Benchmark for C6H3KN8O9 (P-1)

### Volume
| source | value | notes |
|---|---|---|
| r2SCAN+rVV10 | 11.01 Å³/atom | calculated |
| expt. | 11.84 Å³/atom | 293 K, diffraction |